First-principles data

Within LAK, CaO2RuSe (space group P4/mmm) (15 GPa) (remark: doubtful) is found to have a net moment of 0.20 μB/atom. zinc-blende SZn (+0.5% isotropic strain within the (111) plane) was studied in Stillinger-Weber (force field), where its volume equals 19.8 Å³/atom. Experimentally, unstrained SZn (F-43m) has a volume of 19.78 Å³/atom (diffraction). Within rigid-ion Morse (force field), BaCaTi2O6 (space group P4/mmm) (+1.5% uniaxial strain along [100]) is found to have a volume of 12.2 Å³/atom. Ge4SSe2Te (space group Pm) (+4.5% uniaxial strain along [010], other dimensions held) was studied in rev-vdW-DF2, where its mean distance to the nearest neighbour equals 2.569 Å, its shortest distance from Ge to its first shell of neighbours equals 2.414 Å and its longest distance from Ge to its first shell of neighbours equals 2.792 Å. Within DFT (PBE), BiCuS2 (space group I-42d) is found to have a density of 5.609 g/cm³, a mean distance to the nearest neighbour of 2.445 Å, a lattice constant a of 5.875 Å, a lattice constant c of 11.55 Å and a mean distance from the Bi site to its 4 nearest neighbours of 2.747 Å. In the lab, BiCuS2 (emplectite, Pnma) shows a density of 6.38 g/cm³ (298 K). Co2Ni3CuAl6 (space group Cm) (-4.5% uniaxial strain along [001]) was studied in EAM (force field), where its energy relative to the unstrained cell equals 7.464 meV/atom and its uniaxial stress, positive in tension equals -4.039 GPa. Within DFT (PBE), MgSnTe2 (space group P4/mmm) is found to have a density of 5.507 g/cm³, a mean distance to the nearest neighbour of 3.104 Å, a lattice constant a of 4.398 Å, a lattice constant c of 6.209 Å and a mean distance from the Te site to its 6 nearest neighbours of 3.108 Å. W4SeTe7 (space group P3m1) was studied in rev-vdW-DF2, where its density equals 9.524 g/cm³, its mean distance to the nearest neighbour equals 2.707 Å, its lattice constant a equals 3.505 Å, its lattice constant c equals 27.98 Å and its mean distance from the W site to its 6 nearest neighbours equals 2.714 Å. CeRu2Si2 (space group I4/mmm) was studied in DFT (PBE) (remark: doubtful), where its density of states within about 0.2 eV of the Fermi level equals 1.126 states/eV per atom. Within optB88-vdW, AgBr2Cu (space group P3m1) (+0.5% isotropic strain within the (0001) plane) is found to have a mean electron mass of 0.18 m_e. Within DFT (r2SCAN), Al2LaO6Y (space group I-42m) (-0.5% isotropic strain within the (001) plane) (remark: doubtful) is found to have a hole mass (harmonic mean over directions) of 1.130 m_e. BrFRb2 (space group P4/mbm) (+1% [100] uniaxial strain) was studied in DFT (PBE), where its energy relative to the unstrained cell equals 0.251 meV/atom and its uniaxial stress, positive in tension equals 0.234 GPa. Ba4O12SnZr3 (space group P4/mmm) (+1% isotropic strain within the (001) plane) was studied in DFT (r2SCAN), where its mean electron mass equals 0.60 m_e. CoMnO6Sr2 (space group Fm-3m) was studied in DFT (PBEsol), where its density of states within about 0.2 eV of the Fermi level equals 0.723 states/eV per atom, its spin polarisation near the Fermi level equals -10.03 % and its largest spin moment on one atom equals 2.611 μB. Within PET-OMat-S (machine-learned potential), Co8IrTa2Ti (space group Cm) (-2% isotropic strain within the (001) plane) is found to have an energy relative to the unstrained cell of 16.22 meV/atom and a mean in-plane stress, positive in tension of -11.29 GPa. Within DFT-LDA, MgO2Zn (space group P3m1) (+0.5% isotropic strain within the (0001) plane) is found to have a strain normal to the (0001) plane of -0.623 %. NiSi2 (space group Fm-3m) (16 GPa) was studied in rSCAN, where its density of states within about 0.2 eV of the Fermi level equals 0.252 states/eV per atom and its mean Fermi velocity equals 6.364 10⁵ m/s. Within GW (G0W0@PBE), AlAs (space group P63mc) (on the lattice of AlP) is found to have a calculated band gap of 2.36 eV. When unstrained AlAs (F-43m) is measured, the band gap is 2.23 eV (4 K). Within PBE+U, F7HfMnNa (space group Cmcm) is found to have a largest spin moment on one atom of 4.690 μB. Mg3SSeTe (space group P3m1) (1 GPa) was studied in WC, where its calculated band gap equals 1.44 eV. Within DFT (PBEsol), LaCeO3 (space group P3m1) (+0.8% biaxial strain in the (0001) plane) is found to have a strain normal to the (0001) plane of -1.033 %. Within SCAN, C3Si2Sn (space group I-4m2) (+2.4% biaxial strain parallel to (001), zero out-of-plane strain) is found to have a calculated smallest direct gap of 2.006 eV. Within DFT-LDA, N3NbTa2 (space group P-6) (-1% isotropic strain within the (10-10) plane) is found to have a calculated band gap of 0.00 eV. HfN8Si5 (space group Pm) was studied in DFT (PBEsol) (remark: doubtful: it includes the strain energy of another functional's geometry), where its energy of formation equals -1.20 eV/atom. Heusler Co2GaMn (4 GPa) was studied in DFT (PBEsol), where its lattice constant a equals 5.600 Å, its density equals 9.173 g/cm³, its mean distance to the nearest neighbour equals 2.425 Å, its shortest distance from Mn to its first shell of neighbours equals 2.425 Å, its longest distance from Mn to its first shell of neighbours equals 2.425 Å and its change in volume equals -1.744 %. Experiment gives Co2GaMn (L21 full Heusler, Fm-3m) at ambient pressure a = 5.77 Å (300 K, powder XRD). LaAgMo2O6 (space group P4/mmm) (at 8 GPa) was studied in DFT (PBE), where its volume equals 12.1 Å³/atom. AsIn3N2 (space group P3m1) was studied in DFT-LDA, where its density of states within about 0.2 eV of the Fermi level equals 0.162 states/eV per atom. Within DFT (PBE), GeRu4Sn (space group P-6) is found to have an energy of formation of 0.24 eV/atom. Within HSE06@PBE, Bi2SSb2Se3Te2 (space group Pm) (applied [100]–[010] shear of +2.25%) is found to have a calculated band gap of 0.90 eV. Within non-SCC DFTB (tight binding), β-N4Si3 (-0.8% isotropic strain within the (10-10) plane) is found to have a volume of 10.4 Å³/atom. In the lab, unstrained N4Si3 (P63/m) shows a volume of 10.42 Å³/atom (diffraction). Within GFN1-xTB (tight binding), 27R-CSi (-1.6% [1-100] uniaxial strain) is found to have a mean electron mass of 0.57 m_e. Measurements on unstrained CSi (alpha, wurtzite, P63mc) find an electron mass of 0.6 m_e (300 K). Hf5N6Nb (space group C2/m) (-2% [100] uniaxial strain) was studied in MACE-MPA-0 (machine-learned potential), where its volume equals 11.5 Å³/atom.